Computed values

- AgFeMn2O6 in #146: PBEsol theoretical density 6.048 g cm⁻³, average nearest-neighbour interatomic distance 1.900 Å, length of lattice vector a 4.970 Å, c lattice constant 14.23 Å, average of the 3 shortest interatomic distances from the Ag site 2.177 Å
- wurtzite InAs, +2% biaxial strain parallel to (0001), zero out-of-plane strain: SevenNet-0 (machine-learned potential) strain energy 6.315 meV atom⁻¹, mean biaxial stress (tension positive) 1.607 GPa
- Bi2RuAlO6 in #123, at 8 gigapascals: r2SCAN N(E) within ~0.2 eV of EF 0.203 states/eV per atom, degree of spin polarisation around EF -61.77 %, highest spin magnetic moment among all atomic sites 0.929 μB
- BaMn2HfO6 in R3: r2SCAN highest spin magnetic moment among all atomic sites 4.430 μB
- CdMgGa4O8 in F-43m, -2% biaxial strain in the (001) plane: GFN1-xTB (tight binding) volume 11.4 Å3/atom
- PbZrS3 in #62, under biaxial strain of -1.2% in the (010) plane: PBE length of lattice vector a 9.216 Å, b 3.831 Å, c lattice constant 13.91 Å, theoretical density 5.337 g cm⁻³, average nearest-neighbour interatomic distance 2.590 Å, smallest first-neighbour distance of sulfur 2.519 Å [experiment: PbZrS3 (Pnma): a = 9.013, b = 3.766, c = 13.924 Å (diffraction, on the paper's own axes)]
- MgCdCu2O4 in #6: PBEsol magnetic moment per atom 0.20 μB/atom
- tetragonal YNbO4 in I41/a: HSE06 calculated lowest direct band-gap energy E_dir 5.638 eV [experiment: YNbO4 (monoclinic fergusonite, C2/c): band gap = 4.55 eV (powder, UV-vis diffuse reflectance)]